Within DFT-PBEsol, Zr3TaMn8 (R3m) (spins ferromagnetic) is found to have an a of 4.862 angstrom, a length of lattice vector c of 23.84 angstrom, a density ρ of 9.125 g/cc and a nearest-neighbor distance averaged over all atoms of 2.555 angstrom.

monoclinic Al$_3$GaGe$_4$Se$_4$ (Pm) was studied in HSE06+D3, where its a equals 6.682 angstrom, its cell length b equals 3.856 angstrom, its length of lattice vector c equals 11.51 angstrom, its density ρ equals 4.319 g/cc and its nearest-neighbor distance averaged over all atoms equals 2.432 angstrom.

Sn3P4 (P-43m) (+0.8% biaxial strain in the (111) plane) was studied in hybrid DFT (HSE06), where its a equals 5.617 angstrom, its density ρ equals 4.498 g/cc, its nearest-neighbor distance averaged over all atoms equals 2.537 angstrom, its shortest center-to-vertex distance in the Sn coordination polyhedron equals 2.535 angstrom, its longest Sn bond length in the first coordination shell equals 2.547 angstrom and its lattice strain Δd/d$_0$ of the (111) planes equals -0.286 %.

tetragonal Al$_2$Mg$_6$Sr (P4/mmm) was studied in DFT (r2SCAN), where its a equals 4.611 angstrom, its length of lattice vector c equals 10.26 angstrom, its density ρ equals 2.188 g/cc, its nearest-neighbor distance averaged over all atoms equals 2.933 angstrom, its shortest center-to-vertex distance in the Sr coordination polyhedron equals 3.511 angstrom and its longest Sr bond length in the first coordination shell equals 3.744 angstrom.

hexagonal Pt$_2$SnU (P6$_3$/mmc) (+2.4% biaxial strain parallel to (0001)) was studied in DFT-PBEsol, where its a equals 4.228 angstrom, its length of lattice vector c equals 11.03 angstrom, its density ρ equals 14.53 g/cc, its nearest-neighbor distance averaged over all atoms equals 2.764 angstrom, its shortest center-to-vertex distance in the Pt coordination polyhedron equals 2.724 angstrom and its longest Pt bond length in the first coordination shell equals 2.811 angstrom.

tetragonal Cu$_2$LuO$_4$ (I4$_1$/a) ([001] axis strained uniaxially by +1%) was studied in DFT (r2SCAN), where its a equals 5.559 angstrom, its length of lattice vector c equals 9.605 angstrom, its density ρ equals 8.192 g/cc, its nearest-neighbor distance averaged over all atoms equals 1.938 angstrom, its shortest center-to-vertex distance in the O coordination polyhedron equals 1.875 angstrom and its longest O bond length in the first coordination shell equals 1.906 angstrom.

monoclinic C$_{21}$H$_{12}$OS$_2$ (P2/c) was studied in r²SCAN+D3(BJ), where its a equals 16.84 angstrom, its cell length b equals 6.360 angstrom, its density ρ equals 1.551 g/cc, its nearest-neighbor distance averaged over all atoms equals 1.193 angstrom and its lattice angle β of the conventional cell equals 91.82 °. In the lab, it shows a = 16.974, b = 6.496, c = 7.115 Å (single crystal, 293 K, single-crystal X-ray diffraction, on the paper's own axes).

monoclinic Al$_2$AsBiH$_2$Rb$_2$ (Pm) ([010] axis strained uniaxially by -1.6%) was studied in hybrid DFT (HSE06), where its a equals 7.026 angstrom, its cell length b equals 12.71 angstrom, its length of lattice vector c equals 7.424 angstrom, its density ρ equals 4.098 g/cc, its nearest-neighbor distance averaged over all atoms equals 2.173 angstrom and its shortest center-to-vertex distance in the Al coordination polyhedron equals 1.657 angstrom.

Within DFT-PBEsol, monoclinic La$_2$LiO$_6$Ru (C2/m) is found to have an a of 9.559 angstrom, a cell length b of 5.446 angstrom, a length of lattice vector c of 5.583 angstrom, a density ρ of 6.763 g/cc, a nearest-neighbor distance averaged over all atoms of 2.033 angstrom and a lattice angle β of the conventional cell of 125.5 °.

Within DFT-PBEsol, CrMn2AuN (P4/mmm) is found to have an a of 3.961 angstrom, a length of lattice vector c of 3.776 angstrom, a density ρ of 10.45 g/cc and a nearest-neighbor distance averaged over all atoms of 2.095 angstrom.

Within DFT (r2SCAN), trigonal C$_2$Hf$_3$NbSi$_2$ (P3m1) is found to have an a of 3.246 angstrom, a length of lattice vector c of 13.14 angstrom, a density ρ of 9.814 g/cc, a nearest-neighbor distance averaged over all atoms of 2.376 angstrom, a shortest center-to-vertex distance in the Si coordination polyhedron of 2.693 angstrom and a longest Si bond length in the first coordination shell of 2.786 angstrom.

VCoGe (F-43m) was studied in DFT (r2SCAN), where its a equals 5.469 angstrom, its density ρ equals 7.412 g/cc and its nearest-neighbor distance averaged over all atoms equals 2.368 angstrom.

Sr3Zn4Si2 (C2/m) was studied in DFT (r2SCAN), where its a equals 11.71 angstrom, its cell length b equals 4.314 angstrom, its length of lattice vector c equals 8.779 angstrom, its density ρ equals 4.427 g/cc, its nearest-neighbor distance averaged over all atoms equals 2.750 angstrom and its lattice angle β of the conventional cell equals 100.9 °.

Within DFT (r2SCAN), tetragonal ordered In$_{0.875}$Ga$_{0.125}$Sb (P-4m2) ([110] axis strained uniaxially by -1.6%) is found to have an a of 4.580 angstrom, a length of lattice vector c of 26.16 angstrom, a density ρ of 5.590 g/cc, a nearest-neighbor distance averaged over all atoms of 2.807 angstrom, a shortest center-to-vertex distance in the Ga coordination polyhedron of 2.713 angstrom and a longest Ga bond length in the first coordination shell of 2.713 angstrom.

Within hybrid DFT (HSE06), rhombohedral La$_4$O$_{12}$Ti$_3$ (R-3) (pressurized to 3 GPa) is found to have an a of 5.517 angstrom, a length of lattice vector c of 25.95 angstrom, a density ρ of 6.491 g/cc, a nearest-neighbor distance averaged over all atoms of 2.006 angstrom, a shortest center-to-vertex distance in the O coordination polyhedron of 1.851 angstrom and a longest O bond length in the first coordination shell of 2.081 angstrom. In the lab, La4O12Ti3 (12R, R-3) at ambient pressure shows a = 5.551, c = 26.178 Å.

Within hybrid DFT (HSE06), monoclinic Cd$_2$N$_3$Ta (C2/m) is found to have an a of 5.621 angstrom, a cell length b of 9.768 angstrom, a length of lattice vector c of 5.795 angstrom, a density ρ of 9.909 g/cc, a nearest-neighbor distance averaged over all atoms of 2.175 angstrom and a lattice angle β of the conventional cell of 109.4 °.